HSE06@PBE predicts that GaB$_2$N$_3$ (Imm2) ((001) in-plane biaxial strain of +0.8%) has a calculated direct gap E$_g$,dir of 4.529 eV. PET-OMat-S (machine-learned potential) gives PbSiGe$_2$ (P2) a bulk modulus of 52 GPa. r²SCAN predicts that a 2D form of Sb$_2$Te$_3$ has a mean 2D Young's modulus of 61.95 N/m. optB86b-vdW predicts that CrRu$_4$NbN$_6$ (P$\bar{3}$m1) has a density of states within about 0.4 eV of the Fermi energy of 0.629 states/eV per atom, a spin polarization near the Fermi level of 23.23 % and a largest local magnetic moment (spin contribution) of 1.910 Bohr magnetons. LDA gives Cs4PbSnSe6 (Cm) (+3% biaxial strain in the (001) plane) a strain energy E$_s$ of 5.437 meV per atom and an average of the two in-plane principal stresses (tension taken as positive) of 0.734 GPa. GGA-PBEsol predicts that NiZnInSb (P3m1) has a mean atomic volume of 19 A^3/atom. PET-OMAD-S (machine-learned potential) predicts that SrIn2 (P63/mmc) (+2% uniaxial strain along [1-100], other dimensions held) has a strain energy E$_s$ of 2.539 meV per atom and an axial stress under uniaxial loading (tensile positive) of 1.376 GPa. PW91 gives TiSi$_2$O$_6$ (C222) a mean atomic volume of 16 A^3/atom. r²SCAN predicts that In$_3$GaP$_4$ (Pmm2) ((001) in-plane biaxial strain of -1.5%) has a hole conductivity effective mass (directional harmonic mean) of 0.192 m_0. LDA gives Mg$_2$Si (Fm$\bar{3}$m) a longitudinal wave velocity of the polycrystalline aggregate of 7.704 km s⁻¹, a polycrystalline shear wave velocity of 4.817 km s⁻¹ and a Debye temperature (elastic) of 577.7 K. As measured, it has a Debye temperature of 450 K (300 K). GGA-PBEsol gives CoNiIn (P3m1) ((0001) in-plane biaxial strain of +1%) a magnetic moment per atom of 0.4 μ_B/atom. GGA-PBE predicts that Al$_2$SeS (Pmn2$_1$) (+1% strain applied along the [001] axis) has a strain energy E$_s$ of 0.295 meV per atom and an axial stress under uniaxial loading (tensile positive) of 0.386 GPa. GGA-PBEsol predicts that WCoGe (P$\bar{6}$2m) has a mean atomic volume of 13 A^3/atom. r²SCAN gives MnP-type NiSi (Pnma) (+1% biaxial strain in the (001) plane) a mean atomic volume of 12 A^3/atom. Measurements on unstrained NiSi (Pnma) find a volume of 12.10 Å³/atom (diffraction). GGA-PBE gives Li$_4$Rh$_2$CdPb (R3m) a formation enthalpy of -0.3 eV per atom. vdW-DF-cx gives CdSnSeTe (P4/mmm) a mean atomic volume of 27 A^3/atom. GGA-PBEsol predicts that MnPtCu (P3m1) (remark: not the ground state) has a mean atomic volume of 13 A^3/atom. GGA-PBEsol gives ZrWN$_2$ (P4/mmm) (at p = 1.5 GPa) a density of states within about 0.2 eV of the Fermi energy of 0.500 states/eV per atom and a mean Fermi velocity ⟨v$_F$⟩ of 6.290 10⁵ m/s. PET-MAD-S 1.6 (machine-learned potential) predicts that Ti4Mo2CN (P-3m1) (remark: without LO-TO splitting) has a maximum zone-center phonon frequency (no LO-TO splitting) of 626 1/cm. PBEsol+D3 gives rock-salt NaCl (Fm$\bar{3}$m) a calculated direct gap E$_g$,dir of 5.158 eV. Measurements on it find a band gap of 9.0 eV. GGA-PBE gives MnCuSb (F$\bar{4}$3m) (lattice fixed to that of MnPtSb) a density of states within about 0.2 eV of the Fermi energy of 0.443 states/eV per atom, a mean Fermi velocity ⟨v$_F$⟩ of 5.357 10⁵ m/s, a spin polarization near the Fermi level of -16.35 % and a largest local magnetic moment (spin contribution) of 4.428 Bohr magnetons. Measurements on unstrained MnCuSb (cubic half-Heusler, F-43m) find an ordered moment of 3.9 μB (for Mn). GGA-PBE gives MnP-type NiGe (at p = 9 GPa) a density of states within about 0.2 eV of the Fermi energy of 0.264 states/eV per atom. EAM (force field) gives Fe$_3$CoPtNi (P3m1) a mean atomic volume of 11 A^3/atom. PBE+U predicts that Eu7F12Cl2 (P-6) has a lattice parameter along the a axis of 10.16 Å and a c-axis length of 3.973 Å.